Calculated properties

According to r2SCAN, harmonic, Y3InN2 (P63/mmc) (element: In, at: M) has a lowest zone-center optical phonon frequency from r2SCAN (imaginary modes shown as negative) of 43 cm⁻¹, a frequency of the top phonon branch at Γ at the r2SCAN level, ignoring LO-TO splitting of 473 cm⁻¹, a lowest cell-doubling phonon frequency (r2SCAN, negative if imaginary) of 25 cm⁻¹, a frequency of the most unstable phonon mode from r2SCAN (negative, or 0 if all modes are stable) of 0 cm⁻¹, a max. phonon freq. (r2SCAN) of 481 cm⁻¹ and a mode-averaged phonon frequency ω_avg from the r2SCAN meta-GGA of 233 cm⁻¹. At the r2SCAN, harmonic level, Sc2TiN3 (#164) (element: Ti) shows a lowest zone-center optical phonon frequency from r2SCAN (imaginary modes shown as negative) of 184 cm⁻¹, a frequency of the top phonon branch at Γ at the r2SCAN level, ignoring LO-TO splitting of 616 cm⁻¹, a lowest cell-doubling phonon frequency (r2SCAN, negative if imaginary) of 122 cm⁻¹, a frequency of the most unstable phonon mode from r2SCAN (negative, or 0 if all modes are stable) of 0 cm⁻¹, a max. phonon freq. (r2SCAN) of 652 cm⁻¹ and a mode-averaged phonon frequency ω_avg from the r2SCAN meta-GGA of 392 cm⁻¹. According to r2SCAN+D4, harmonic, Ge4As2Te7 (#166) has a lowest zone-center optical phonon frequency from r2SCAN (imaginary modes shown as negative) of -89 cm⁻¹, a frequency of the top phonon branch at Γ at the r2SCAN level, ignoring LO-TO splitting of 190 cm⁻¹, a lowest cell-doubling phonon frequency (r2SCAN, negative if imaginary) of -77 cm⁻¹, a frequency of the most unstable phonon mode from r2SCAN (negative, or 0 if all modes are stable) of -89 cm⁻¹ and a max. phonon freq. (r2SCAN) of 190 cm⁻¹. At the r2SCAN, harmonic level, Nd6TbTe8 (Fm-3m) shows a lowest zone-center optical phonon frequency from r2SCAN (imaginary modes shown as negative) of 28 cm⁻¹, a frequency of the top phonon branch at Γ at the r2SCAN level, ignoring LO-TO splitting of 150 cm⁻¹, a lowest cell-doubling phonon frequency (r2SCAN, negative if imaginary) of 31 cm⁻¹, a frequency of the most unstable phonon mode from r2SCAN (negative, or 0 if all modes are stable) of 0 cm⁻¹, a max. phonon freq. (r2SCAN) of 152 cm⁻¹ and a mode-averaged phonon frequency ω_avg from the r2SCAN meta-GGA of 97 cm⁻¹. According to r2SCAN, harmonic, Hf3SiC (#63) (element: C) has a lowest zone-center optical phonon frequency from r2SCAN (imaginary modes shown as negative) of 96 cm⁻¹, a frequency of the top phonon branch at Γ at the r2SCAN level, ignoring LO-TO splitting of 634 cm⁻¹, a lowest cell-doubling phonon frequency (r2SCAN, negative if imaginary) of 57 cm⁻¹, a frequency of the most unstable phonon mode from r2SCAN (negative, or 0 if all modes are stable) of 0 cm⁻¹, a max. phonon freq. (r2SCAN) of 636 cm⁻¹ and a mode-averaged phonon frequency ω_avg from the r2SCAN meta-GGA of 249 cm⁻¹. At the r2SCAN, harmonic level, DyTaO4 (P-1) shows a lowest zone-center optical phonon frequency from r2SCAN (imaginary modes shown as negative) of 56 cm⁻¹, a frequency of the top phonon branch at Γ at the r2SCAN level, ignoring LO-TO splitting of 869 cm⁻¹, a lowest cell-doubling phonon frequency (r2SCAN, negative if imaginary) of 23 cm⁻¹, a frequency of the most unstable phonon mode from r2SCAN (negative, or 0 if all modes are stable) of 0 cm⁻¹, a max. phonon freq. (r2SCAN) of 871 cm⁻¹ and a mode-averaged phonon frequency ω_avg from the r2SCAN meta-GGA of 352 cm⁻¹. At the r2SCAN, harmonic level, In5P3Te3 (#25) shows a lowest zone-center optical phonon frequency from r2SCAN (imaginary modes shown as negative) of 27 cm⁻¹, a frequency of the top phonon branch at Γ at the r2SCAN level, ignoring LO-TO splitting of 330 cm⁻¹, a lowest cell-doubling phonon frequency (r2SCAN, negative if imaginary) of 17 cm⁻¹, a frequency of the most unstable phonon mode from r2SCAN (negative, or 0 if all modes are stable) of 0 cm⁻¹, a max. phonon freq. (r2SCAN) of 331 cm⁻¹ and a mode-averaged phonon frequency ω_avg from the r2SCAN meta-GGA of 156 cm⁻¹. At the r2SCAN, harmonic level, Th3In2C (#65) shows a lowest zone-center optical phonon frequency from r2SCAN (imaginary modes shown as negative) of 50 cm⁻¹, a frequency of the top phonon branch at Γ at the r2SCAN level, ignoring LO-TO splitting of 406 cm⁻¹, a lowest cell-doubling phonon frequency (r2SCAN, negative if imaginary) of -24 cm⁻¹, a frequency of the most unstable phonon mode from r2SCAN (negative, or 0 if all modes are stable) of -24 cm⁻¹ and a max. phonon freq. (r2SCAN) of 459 cm⁻¹. At the r2SCAN, harmonic level, Li10BaMg2 (#69) shows a lowest zone-center optical phonon frequency from r2SCAN (imaginary modes shown as negative) of 68 cm⁻¹, a frequency of the top phonon branch at Γ at the r2SCAN level, ignoring LO-TO splitting of 354 cm⁻¹, a lowest cell-doubling phonon frequency (r2SCAN, negative if imaginary) of 27 cm⁻¹, a frequency of the most unstable phonon mode from r2SCAN (negative, or 0 if all modes are stable) of 0 cm⁻¹, a max. phonon freq. (r2SCAN) of 356 cm⁻¹ and a mode-averaged phonon frequency ω_avg from the r2SCAN meta-GGA of 193 cm⁻¹. At the r2SCAN, harmonic level, TlSe-type TlInS2 shows a lowest zone-center optical phonon frequency from r2SCAN (imaginary modes shown as negative) of -6 cm⁻¹, a frequency of the top phonon branch at Γ at the r2SCAN level, ignoring LO-TO splitting of 337 cm⁻¹, a lowest cell-doubling phonon frequency (r2SCAN, negative if imaginary) of -6 cm⁻¹, a frequency of the most unstable phonon mode from r2SCAN (negative, or 0 if all modes are stable) of -6 cm⁻¹ and a max. phonon freq. (r2SCAN) of 337 cm⁻¹. At the r2SCAN+rVV10, harmonic level, Sr2ZnGeSi2 (#25) shows a lowest zone-center optical phonon frequency from r2SCAN (imaginary modes shown as negative) of 80 cm⁻¹, a frequency of the top phonon branch at Γ at the r2SCAN level, ignoring LO-TO splitting of 391 cm⁻¹, a lowest cell-doubling phonon frequency (r2SCAN, negative if imaginary) of 59 cm⁻¹, a frequency of the most unstable phonon mode from r2SCAN (negative, or 0 if all modes are stable) of 0 cm⁻¹, a max. phonon freq. (r2SCAN) of 391 cm⁻¹ and a mode-averaged phonon frequency ω_avg from the r2SCAN meta-GGA of 170 cm⁻¹. At the r2SCAN, harmonic level, Ba3In2O6 (I4/mmm) shows a lowest zone-center optical phonon frequency from r2SCAN (imaginary modes shown as negative) of 60 cm⁻¹, a frequency of the top phonon branch at Γ at the r2SCAN level, ignoring LO-TO splitting of 566 cm⁻¹, a lowest cell-doubling phonon frequency (r2SCAN, negative if imaginary) of 37 cm⁻¹, a frequency of the most unstable phonon mode from r2SCAN (negative, or 0 if all modes are stable) of 0 cm⁻¹, a max. phonon freq. (r2SCAN) of 642 cm⁻¹ and a mode-averaged phonon frequency ω_avg from the r2SCAN meta-GGA of 235 cm⁻¹. According to r2SCAN+rVV10, harmonic, La3AlO (#221) has a lowest zone-center optical phonon frequency from r2SCAN (imaginary modes shown as negative) of 91 cm⁻¹, a frequency of the top phonon branch at Γ at the r2SCAN level, ignoring LO-TO splitting of 361 cm⁻¹, a lowest cell-doubling phonon frequency (r2SCAN, negative if imaginary) of 47 cm⁻¹, a frequency of the most unstable phonon mode from r2SCAN (negative, or 0 if all modes are stable) of 0 cm⁻¹, a max. phonon freq. (r2SCAN) of 383 cm⁻¹ and a mode-averaged phonon frequency ω_avg from the r2SCAN meta-GGA of 162 cm⁻¹. At the r2SCAN, harmonic level, Ca6TiO8 (Fm-3m) shows a lowest zone-center optical phonon frequency from r2SCAN (imaginary modes shown as negative) of 131 cm⁻¹, a frequency of the top phonon branch at Γ at the r2SCAN level, ignoring LO-TO splitting of 587 cm⁻¹, a lowest cell-doubling phonon frequency (r2SCAN, negative if imaginary) of 111 cm⁻¹, a frequency of the most unstable phonon mode from r2SCAN (negative, or 0 if all modes are stable) of 0 cm⁻¹, a max. phonon freq. (r2SCAN) of 614 cm⁻¹ and a mode-averaged phonon frequency ω_avg from the r2SCAN meta-GGA of 321 cm⁻¹. According to r2SCAN, harmonic, cubic perovskite BaNbO3 (#221) has a lowest zone-center optical phonon frequency from r2SCAN (imaginary modes shown as negative) of 136 cm⁻¹, a frequency of the top phonon branch at Γ at the r2SCAN level, ignoring LO-TO splitting of 523 cm⁻¹, a lowest cell-doubling phonon frequency (r2SCAN, negative if imaginary) of 92 cm⁻¹, a frequency of the most unstable phonon mode from r2SCAN (negative, or 0 if all modes are stable) of 0 cm⁻¹, a max. phonon freq. (r2SCAN) of 679 cm⁻¹ and a mode-averaged phonon frequency ω_avg from the r2SCAN meta-GGA of 308 cm⁻¹. According to r2SCAN, harmonic, Sc3Ni2 (#139) has a lowest zone-center optical phonon frequency from r2SCAN (imaginary modes shown as negative) of 99 cm⁻¹, a frequency of the top phonon branch at Γ at the r2SCAN level, ignoring LO-TO splitting of 255 cm⁻¹, a lowest cell-doubling phonon frequency (r2SCAN, negative if imaginary) of 49 cm⁻¹, a frequency of the most unstable phonon mode from r2SCAN (negative, or 0 if all modes are stable) of 0 cm⁻¹, a max. phonon freq. (r2SCAN) of 271 cm⁻¹ and a mode-averaged phonon frequency ω_avg from the r2SCAN meta-GGA of 152 cm⁻¹. At the r2SCAN, harmonic level, YTa2N4 (Cmcm) shows a lowest zone-center optical phonon frequency from r2SCAN (imaginary modes shown as negative) of 70 cm⁻¹, a frequency of the top phonon branch at Γ at the r2SCAN level, ignoring LO-TO splitting of 742 cm⁻¹, a lowest cell-doubling phonon frequency (r2SCAN, negative if imaginary) of 52 cm⁻¹, a frequency of the most unstable phonon mode from r2SCAN (negative, or 0 if all modes are stable) of 0 cm⁻¹, a max. phonon freq. (r2SCAN) of 744 cm⁻¹ and a mode-averaged phonon frequency ω_avg from the r2SCAN meta-GGA of 363 cm⁻¹. According to r2SCAN+rVV10, harmonic, MgCd4Te5 (I-4m2) (element: Te) has a lowest zone-center optical phonon frequency from r2SCAN (imaginary modes shown as negative) of 29 cm⁻¹, a frequency of the top phonon branch at Γ at the r2SCAN level, ignoring LO-TO splitting of 271 cm⁻¹, a lowest cell-doubling phonon frequency (r2SCAN, negative if imaginary) of 17 cm⁻¹ and a max. phonon freq. (r2SCAN) of 281 cm⁻¹. At the r2SCAN, harmonic level, Li5Ba3Cu2 (#127) shows a lowest zone-center optical phonon frequency from r2SCAN (imaginary modes shown as negative) of 38 cm⁻¹, a frequency of the top phonon branch at Γ at the r2SCAN level, ignoring LO-TO splitting of 384 cm⁻¹, a lowest cell-doubling phonon frequency (r2SCAN, negative if imaginary) of 23 cm⁻¹, a frequency of the most unstable phonon mode from r2SCAN (negative, or 0 if all modes are stable) of 0 cm⁻¹, a max. phonon freq. (r2SCAN) of 384 cm⁻¹ and a mode-averaged phonon frequency ω_avg from the r2SCAN meta-GGA of 153 cm⁻¹. According to r2SCAN, harmonic, Ta5N6 (#193) has a lowest zone-center optical phonon frequency from r2SCAN (imaginary modes shown as negative) of 86 cm⁻¹, a frequency of the top phonon branch at Γ at the r2SCAN level, ignoring LO-TO splitting of 682 cm⁻¹, a lowest cell-doubling phonon frequency (r2SCAN, negative if imaginary) of 53 cm⁻¹, a frequency of the most unstable phonon mode from r2SCAN (negative, or 0 if all modes are stable) of 0 cm⁻¹, a max. phonon freq. (r2SCAN) of 682 cm⁻¹ and a mode-averaged phonon frequency ω_avg from the r2SCAN meta-GGA of 377 cm⁻¹. At the r2SCAN, harmonic level, Ag3SbO4 (P41) (element: Ag) shows a lowest zone-center optical phonon frequency from r2SCAN (imaginary modes shown as negative) of 11 cm⁻¹, a frequency of the top phonon branch at Γ at the r2SCAN level, ignoring LO-TO splitting of 630 cm⁻¹, a lowest cell-doubling phonon frequency (r2SCAN, negative if imaginary) of 12 cm⁻¹, a frequency of the most unstable phonon mode from r2SCAN (negative, or 0 if all modes are stable) of 0 cm⁻¹, a max. phonon freq. (r2SCAN) of 634 cm⁻¹ and a mode-averaged phonon frequency ω_avg from the r2SCAN meta-GGA of 266 cm⁻¹. According to r2SCAN+rVV10, harmonic, Ag2CuSbTe4 (I-42m) (element: Te) has a lowest zone-center optical phonon frequency from r2SCAN (imaginary modes shown as negative) of 34 cm⁻¹, a frequency of the top phonon branch at Γ at the r2SCAN level, ignoring LO-TO splitting of 175 cm⁻¹, a lowest cell-doubling phonon frequency (r2SCAN, negative if imaginary) of 21 cm⁻¹, a frequency of the most unstable phonon mode from r2SCAN (negative, or 0 if all modes are stable) of 0 cm⁻¹, a max. phonon freq. (r2SCAN) of 178 cm⁻¹ and a mode-averaged phonon frequency ω_avg from the r2SCAN meta-GGA of 103 cm⁻¹. According to r2SCAN, harmonic, Cr5S8 (#12) has a lowest zone-center optical phonon frequency from r2SCAN (imaginary modes shown as negative) of 140 cm⁻¹, a frequency of the top phonon branch at Γ at the r2SCAN level, ignoring LO-TO splitting of 368 cm⁻¹, a lowest cell-doubling phonon frequency (r2SCAN, negative if imaginary) of 73 cm⁻¹, a frequency of the most unstable phonon mode from r2SCAN (negative, or 0 if all modes are stable) of 0 cm⁻¹, a max. phonon freq. (r2SCAN) of 375 cm⁻¹ and a mode-averaged phonon frequency ω_avg from the r2SCAN meta-GGA of 248 cm⁻¹. When CdS (F-43m) is measured, the highest zone-centre phonon is 246 cm⁻¹ (film, 4.1 nm, 100 K, in situ resonant Raman). At the r2SCAN, harmonic level, wurtzite CdS (P63mc) shows a lowest zone-center optical phonon frequency from r2SCAN (imaginary modes shown as negative) of 42 cm⁻¹, a frequency of the top phonon branch at Γ at the r2SCAN level, ignoring LO-TO splitting of 295 cm⁻¹, a lowest cell-doubling phonon frequency (r2SCAN, negative if imaginary) of 35 cm⁻¹, a frequency of the most unstable phonon mode from r2SCAN (negative, or 0 if all modes are stable) of 0 cm⁻¹, a max. phonon freq. (r2SCAN) of 295 cm⁻¹ and a mode-averaged phonon frequency ω_avg from the r2SCAN meta-GGA of 172 cm⁻¹. At the r2SCAN, harmonic level, Na2ZnSiTe4 (#82) shows a lowest zone-center optical phonon frequency from r2SCAN (imaginary modes shown as negative) of 35 cm⁻¹, a frequency of the top phonon branch at Γ at the r2SCAN level, ignoring LO-TO splitting of 353 cm⁻¹, a lowest cell-doubling phonon frequency (r2SCAN, negative if imaginary) of -16 cm⁻¹, a frequency of the most unstable phonon mode from r2SCAN (negative, or 0 if all modes are stable) of -16 cm⁻¹ and a max. phonon freq. (r2SCAN) of 370 cm⁻¹. At the r2SCAN, harmonic level, Sc2GeTe4 (#12) shows a lowest zone-center optical phonon frequency from r2SCAN (imaginary modes shown as negative) of 50 cm⁻¹, a frequency of the top phonon branch at Γ at the r2SCAN level, ignoring LO-TO splitting of 243 cm⁻¹, a lowest cell-doubling phonon frequency (r2SCAN, negative if imaginary) of 23 cm⁻¹, a frequency of the most unstable phonon mode from r2SCAN (negative, or 0 if all modes are stable) of 0 cm⁻¹, a max. phonon freq. (r2SCAN) of 255 cm⁻¹ and a mode-averaged phonon frequency ω_avg from the r2SCAN meta-GGA of 116 cm⁻¹. According to r2SCAN, harmonic, BaZr(BO3)2 (#167) has a lowest zone-center optical phonon frequency from r2SCAN (imaginary modes shown as negative) of 57 cm⁻¹, a frequency of the top phonon branch at Γ at the r2SCAN level, ignoring LO-TO splitting of 1253 cm⁻¹, a lowest cell-doubling phonon frequency (r2SCAN, negative if imaginary) of 30 cm⁻¹, a frequency of the most unstable phonon mode from r2SCAN (negative, or 0 if all modes are stable) of 0 cm⁻¹, a max. phonon freq. (r2SCAN) of 1402 cm⁻¹ and a mode-averaged phonon frequency ω_avg from the r2SCAN meta-GGA of 497 cm⁻¹. At the r2SCAN, harmonic level, Hf2ZrGeO8 (I-42m) shows a lowest zone-center optical phonon frequency from r2SCAN (imaginary modes shown as negative) of 88 cm⁻¹, a frequency of the top phonon branch at Γ at the r2SCAN level, ignoring LO-TO splitting of 768 cm⁻¹, a lowest cell-doubling phonon frequency (r2SCAN, negative if imaginary) of 21 cm⁻¹, a frequency of the most unstable phonon mode from r2SCAN (negative, or 0 if all modes are stable) of 0 cm⁻¹, a max. phonon freq. (r2SCAN) of 800 cm⁻¹ and a mode-averaged phonon frequency ω_avg from the r2SCAN meta-GGA of 388 cm⁻¹. At the r2SCAN, harmonic level, Pd5CdSb (P4/mmm) shows a lowest zone-center optical phonon frequency from r2SCAN (imaginary modes shown as negative) of 90 cm⁻¹, a frequency of the top phonon branch at Γ at the r2SCAN level, ignoring LO-TO splitting of 210 cm⁻¹, a lowest cell-doubling phonon frequency (r2SCAN, negative if imaginary) of 46 cm⁻¹, a frequency of the most unstable phonon mode from r2SCAN (negative, or 0 if all modes are stable) of 0 cm⁻¹, a max. phonon freq. (r2SCAN) of 239 cm⁻¹ and a mode-averaged phonon frequency ω_avg from the r2SCAN meta-GGA of 129 cm⁻¹. According to r2SCAN+rVV10, harmonic, Sc4Bi3Se (#123) (element: Se) has a lowest zone-center optical phonon frequency from r2SCAN (imaginary modes shown as negative) of 42 cm⁻¹, a frequency of the top phonon branch at Γ at the r2SCAN level, ignoring LO-TO splitting of 239 cm⁻¹, a lowest cell-doubling phonon frequency (r2SCAN, negative if imaginary) of 25 cm⁻¹, a frequency of the most unstable phonon mode from r2SCAN (negative, or 0 if all modes are stable) of 0 cm⁻¹, a max. phonon freq. (r2SCAN) of 254 cm⁻¹ and a mode-averaged phonon frequency ω_avg from the r2SCAN meta-GGA of 135 cm⁻¹. When KZnF3 (Pm-3m) is measured, the highest zone-centre phonon is 408.1 cm⁻¹ (single crystal, infrared reflectivity at room temperature). According to r2SCAN, harmonic, cubic perovskite KZnF3 (element: F) has a lowest zone-center optical phonon frequency from r2SCAN (imaginary modes shown as negative) of 132 cm⁻¹, a frequency of the top phonon branch at Γ at the r2SCAN level, ignoring LO-TO splitting of 425 cm⁻¹, a lowest cell-doubling phonon frequency (r2SCAN, negative if imaginary) of 62 cm⁻¹, a frequency of the most unstable phonon mode from r2SCAN (negative, or 0 if all modes are stable) of 0 cm⁻¹, a max. phonon freq. (r2SCAN) of 535 cm⁻¹ and a mode-averaged phonon frequency ω_avg from the r2SCAN meta-GGA of 215 cm⁻¹. At the r2SCAN, harmonic level, GaAlTe3 (#9) shows a lowest zone-center optical phonon frequency from r2SCAN (imaginary modes shown as negative) of 42 cm⁻¹, a frequency of the top phonon branch at Γ at the r2SCAN level, ignoring LO-TO splitting of 346 cm⁻¹, a lowest cell-doubling phonon frequency (r2SCAN, negative if imaginary) of 33 cm⁻¹, a frequency of the most unstable phonon mode from r2SCAN (negative, or 0 if all modes are stable) of 0 cm⁻¹, a max. phonon freq. (r2SCAN) of 361 cm⁻¹ and a mode-averaged phonon frequency ω_avg from the r2SCAN meta-GGA of 147 cm⁻¹.